{"formula": "CuNiCoSnS4", "sg": "P2, monoclinic", "xc": "r²SCAN+rVV10", "theoretical density [g/cm3]": 4.74, "formation energy ΔE_cp relative to the most competing phases [meV/atom]": 69, "crystal binding energy relative to isolated atoms [eV per atom]": 4.16}
{"formula": "Mo4Fe4GeSi3(111)", "sg": "Pmn2_1, orthorhombic", "case": "without spin polarization", "xc": "PBEsol", "surface formation energy [J/m^2]": 2.7}
{"formula": "Fe2Ir4ZnAl", "sg": "P4/mmm", "xc": "r2SCAN", "theoretical density [g/cm3]": 14.95, "formation energy ΔE_cp relative to the most competing phases [meV/atom]": -11, "crystal binding energy relative to isolated atoms [eV per atom]": 5.82, "DOS at E_F [per eV per atom]": 0.15}
{"formula": "Mg2(CH2O2N)(BO3)", "sg": "Ama2, orthorhombic", "case": "(100) surface plane", "xc": "r²SCAN+rVV10", "surface formation energy [J/m^2]": 0.8}
{"formula": "beryllium aluminum vanadium oxide Be4Al5V3O16", "sg": "Pm, monoclinic", "xc": "r²SCAN+U", "E_form [eV per atom]": -3.1}
{"formula": "SnSi2O5", "sg": "P-1", "xc": "r²SCAN+rVV10", "V/N [Å^3/atom]": 14}
{"formula": "BC3N", "sg": "R-3m, rhombohedral", "xc": "r2SCAN", "V/N [Å^3/atom]": 9}
{"formula": "Sn2GeO6", "sg": "P321, trigonal", "xc": "r²SCAN+rVV10", "V/N [Å^3/atom]": 11}
{"formula": "lanthanum copper silicide LaCu5Si", "sg": "Pnma, orthorhombic", "xc": "r2SCAN", "V/N [Å^3/atom]": 15}
{"formula": "CrNb2N3", "sg": "P-62m", "xc": "r2SCAN", "theoretical density [g/cm3]": 7.12, "formation energy ΔE_cp relative to the most competing phases [meV/atom]": 80, "crystal binding energy relative to isolated atoms [eV per atom]": 6.22, "DOS at E_F [per eV per atom]": 0.12}
{"formula": "strontium magnesium oxide Sr2Mg3O5", "sg": "Pmmn, orthorhombic", "xc": "r2SCAN", "V/N [Å^3/atom]": 13}
{"formula": "cobalt rhodium antimonide Co2RhSb3", "sg": "P6_3/mmc, hexagonal", "xc": "PBEsol", "E_form [eV per atom]": -0.3}
{"formula": "titanium tungsten oxide TiWO5", "sg": "P2_1/c, monoclinic", "case": "without spin polarization", "xc": "r²SCAN+rVV10", "V/N [Å^3/atom]": 11}
{"formula": "intermetallic TiFeAl2", "sg": "I4/mmm, tetragonal", "xc": "r2SCAN", "maximum atomic magnetic moment μ_max [μ_B]": 2.28, "magnetisation μ_0M [T]": 0.00, "magnitude of the spin polarization at the Fermi level [%]": 0.00, "energy change from FM to the most stable non-FM ordering [meV per magnetic atom]": -221}
{"formula": "ScS2", "sg": "Pnma", "case": "start: r²SCAN", "xc": "derived from DFT (r²SCAN)", "r2SCAN mean-field band gap underlying one-shot GW [eV]": 1.69}
{"formula": "FeCo3", "sg": "P4/mmm", "case": "(101) surface", "xc": "r2SCAN", "surface formation energy [J/m^2]": 2.8}
{"formula": "GdPtSb", "sg": "F-43m", "xc": "r2SCAN", "maximum atomic magnetic moment μ_max [μ_B]": 7.04, "magnetisation μ_0M [T]": 0.00, "energy change from FM to the most stable non-FM ordering [meV per magnetic atom]": -5.8}
{"formula": "MgCd2TeSe2", "sg": "I-4m2, tetragonal", "case": "light: lamp, lifetime: 1, gap: HSE06, bands: semilocal", "xc": "a photovoltaic cell's simulation (drift-diffusion, with HSE06's gap and AMSET on r²SCAN's bands)", "light-to-electricity conversion efficiency under the lamp [%]": 26.7, "open-circuit voltage (V_OC) under the lamp [V]": 0.76, "short-circuit current per unit incident power under lamp illumination [mA/W]": 462, "FF (lamp illumination) [%]": 77}
{"formula": "K4Mg2OsTaO6F6", "sg": "I4/mmm, tetragonal", "xc": "r²SCAN+rVV10", "formation energy ΔE_cp relative to the most competing phases [meV/atom]": 17, "DOS at E_F [per eV per atom]": 0.00}
{"formula": "WFeB", "sg": "Pnma", "xc": "r²SCAN with spin-orbit coupling in second variation", "r2SCAN orbital moment on the atom with the largest magnetic moment [μ_B]": 0.111}
{"formula": "intermetallic Mn4Co4Ni(01-13)", "sg": "P-3m1, trigonal", "xc": "r2SCAN", "surface formation energy [J/m^2]": 1.9}
{"formula": "iron telluride FeTe2", "sg": "C2/m, monoclinic", "xc": "r2SCAN", "net magnetization [μ_B/atom]": 0.0}
{"formula": "intermetallic Ti3Sn8", "sg": "Pmmm, orthorhombic", "xc": "r2SCAN", "V/N [Å^3/atom]": 25}
{"formula": "RbFeO2", "sg": "P-62c", "xc": "r2SCAN", "calculated bandgap [eV]": 2.2}
{"formula": "ScWAs3", "sg": "Cm", "xc": "r²SCAN+rVV10", "V/N [Å^3/atom]": 18}
{"formula": "BaSnSb2S6", "sg": "C2/c, monoclinic", "xc": "r²SCAN+rVV10", "V/N [Å^3/atom]": 27}
{"formula": "anatase HfO2", "sg": "I4_1/amd, tetragonal", "xc": "r2SCAN", "net magnetization [μ_B/atom]": 0.0}
{"formula": "Mg2FeGaMo2O8", "sg": "Imm2, orthorhombic", "xc": "r²SCAN+U", "V/N [Å^3/atom]": 11}
{"formula": "tetragonal Fe2B", "xc": "r2SCAN", "V/N [Å^3/atom]": 9, "observed": "volume = 9.24 Å³/atom (diffraction)"}
{"formula": "orthorhombic CuGeO3", "sg": "Pmma", "xc": "r2SCAN", "E_form [eV per atom]": -1.4}
{"formula": "iron cobalt arsenide FeCoAs", "sg": "P-62m, hexagonal", "xc": "r2SCAN", "E_form [eV per atom]": 0.0}
{"formula": "calcium nickel scandium oxide CaNiScO4", "sg": "P2_1/c, monoclinic", "xc": "r²SCAN+U", "theoretical density [g/cm3]": 4.28, "formation energy ΔE_cp relative to the most competing phases [meV/atom]": 60}